Calculated properties

| compound | symmetry | system | functional | remark | result | observed |
|---|---|---|---|---|---|---|
| monoclinic ordered Cs$_{0.5}$Na$_{0.5}$IO$_3$ | #6 | - | MACE-MPA-0+D3(BJ) (machine-learned potential) | - | E$_{form}$ -1.21 eV atom⁻¹ | - |
| monoclinic C$_{10}$H$_4$N$_4$S$_4$ | #14 | - | rVV10 | without LO-TO splitting | top zone-centre optical mode 3159 cm-1 | - |
| orthorhombic Ti$_2$W$_5$ | #69 | -0.75% (001) biaxial strain | PET-OMat-S (machine-learned potential) | - | volume 16.1 Å³ per atom | - |
| GaNBr | C2/m | - | optB86b-vdW | - | average electron effective mass 0.62 m₀ | - |
| monoclinic KP$_3$O$_8$ | #12 | - | LDA | - | volume 11.3 Å³ per atom | - |
| Li2GaMnSe4 | P2/m | spins alternating (010) planes | N12 | doubtful: it includes the strain energy of another functional's geometry | ΔE vs. FM start 70.74 meV per Mn atom | - |
| monoclinic Ca$_2$CrSbO$_6$ | #12 | parallel spin alignment | GGA-PBEsol | - | maximum local spin moment 2.717 Bohr magnetons | Ca2CrSbO6 (P21/c): ordered moment 2.564 μB (for Cr, 2 K, neutron powder diffraction) |
| rhombohedral AuGa$_4$Sb | #166 | constrained to the AuSn$_4$Sb lattice | r²SCAN | - | mean density of states in a window of roughly ±0.2 eV centred on E$_F$ 0.445 states/eV per atom | - |
| tetragonal NbPdNO | #129 | - | LDA | - | theoretical bandgap energy 0.00 eV | - |
| monoclinic Rb$_2$SnPbAsBi | #8 | - | GGA-PBEsol | - | volume 37.1 Å³ per atom | - |
| rhombohedral Ba$_3$SeO$_6$ | #148 | - | SCAN+rVV10 | - | volume 15.7 Å³ per atom | - |
| SrGaSiH | P3m1 | -1.2% biaxial strain in the (10-10) plane | PET-MAD-S 1.6+D3(BJ) (machine-learned potential) | - | volume 18.0 Å³ per atom | unstrained SrGaSiH (P3m1): volume 19.00 Å³/atom (diffraction) |
| monoclinic Pd$_5$CoCu$_4$Bi$_2$ | #8 | - | r²SCAN | - | magnetization M 0.18 μB/atom | - |
| trigonal Mg$_2$Al$_2$Se$_5$ | #164 | - | HSE06+D3 | - | volume 23.1 Å³ per atom | - |
| 6H-silicon carbide | - | - | TM | doubtful: the result may have an error that comes from the set-up or the analysis | m$_h$* (harmonic average over directions) 0.631 m₀ | hole mass 1 m_e (6H) |
| tetragonal Ta$_4$Ir$_5$P$_5$ | #82 | under an applied pressure of 4 GPa | PBE0-1/3 | - | theoretical bandgap energy 2.87 eV | - |